Simulation summary

Ca2PtSe (P4/mmm, No. 123) by DFT-r2SCAN → hole mass (harmonic mean over directions) 0.320 m_e
Y2BiO2 (I4/mmm, No. 139), -2.4% biaxial strain in the (100) plane by DFT-HSE06 → calculated band gap 0.0 eV [experiment: unstrained Y2BiO2 (I4/mmm): band gap 0 eV (a metal, no gap)]
Cu2CdSiSe2Te2 (C2, No. 5) by SCAN+rVV10 → hole mass (harmonic mean over directions) 0.196 m_e
SiO2 (C2, No. 5), -1.6% biaxial strain in the (010) plane by non-SCC DFTB (tight binding) (remark: without LO-TO splitting) → top optical phonon 1185 cm⁻¹ [experiment: unstrained SiO2 (P42/mnm): highest zone-centre phonon 966.2 cm⁻¹ (Raman)]
In3GaS4 (R3m, No. 160) by rVV10 → lowest optical phonon at the zone centre (negative if imaginary) 22.04 cm⁻¹
BaSe3 (C2/m, No. 12) by rev-vdW-DF2 (remark: doubtful) → energy relative to the P-421m structure 60.13 meV/atom
BaNiO2 (Cmcm) by DFT-PBEsol → lowest optical phonon at the zone centre (negative if imaginary) 21.71 cm⁻¹
SnSiO4 (Pnc2, No. 30) by DFT (LDA) → hole mass (harmonic mean over directions) 1.792 m_e